Calculated properties

compound, space group, system, theory, remark, volume [Å³ per atom], observed
CaAl2Si2-type BaCd2As2, -, -, DFT-PBE, -, 28, -
scheelite CaWO4, -, -, PET-OMAD-S (machine-learned potential), -, 13, volume 13.03 Å³/atom (diffraction)
fcc La, Fm-3m, -, DFT (LDA), -, 33, volume 37.30 Å³/atom (diffraction)
zircon LuVO4, -, at 9 gigapascals, DFT (LDA), -, 12, "LuVO4 (I41/amd) at ambient pressure: volume 12.80 Å³/atom (298 K, diffraction)"
C15 CaIr2, -, -, optB86b-vdW, -, 18, -
rock-salt CaTe, Fm-3m, -, DFT-PBE, -, 33, volume 31.93 Å³/atom (diffraction)
orthorhombic SiS2, -, +3.6% axial strain in the [100] direction, r2SCAN+rVV10, -, 24, unstrained SiS2 (Ibam): volume 24.96 Å³/atom (diffraction)
SnWO4, I4_1md, -, DFT-PBEsol, doubtful, 12, SnWO4 (Pnna): volume 13.65 Å³/atom (diffraction)
w-BN, P63mc, at 6 GPa, non-SCC DFTB (tight binding), -, 6, BN (F-43m) at ambient pressure: volume 5.91 Å³/atom (diffraction)
ZrC2, P6/mmm, -, DFT-r2SCAN, -, 10, -
Hf3VN4, P4/mmm, -, DFT-PBEsol, -, 11, -
WVN2, P-6m2, -, DFT-r2SCAN, -, 9, -
Al2BAs3, I-4m2, -, DFT-PBEsol, doubtful, 20, -
CsCl-type TiRu, -, -, PET-OMat-S (machine-learned potential), -, 15, volume 14.42 Å³/atom (diffraction)
purple plague (AuAl2), -, "biaxial ε_∥ = +0.8%, (110) plane", PET-OMat-S (machine-learned potential), -, 18, unstrained AuAl2 (Fm-3m): volume 18.00 Å³/atom (diffraction)
γ-TiAl, -, "biaxial ε_∥ = -3%, (001) plane", optB88-vdW, -, 16, -
CdTe, -, -, PET-OMat-S (machine-learned potential), -, 36, volume 34.01 Å³/atom (diffraction)
InAl2NAs2, I-4m2, "biaxial ε_∥ = +1%, (001) plane", PET-OMat-S (machine-learned potential), -, 20, -
InAlP2, P3m1, "biaxial ε_∥ = -4.5%, (0001) plane", SCAN, -, 21, -
parascandolaite (KMgF3), -, -, r2SCAN+D3(BJ), -, 12, volume 12.67 Å³/atom (diffraction)
FeSi-type OsSi, P2_13, -, DFT-PBEsol, -, 13, volume 13.22 Å³/atom (diffraction)
VNb2CN2, I4/mmm, -, DFT-PBEsol, -, 10, -
ScGa2AlN4, P-4m2, -, DFT-PBE, -, 12, -
D022 TaAl3, I4/mmm, -, DFT-PBEsol, -, 16, "volume 15.75 Å³/atom (293 K, diffraction)"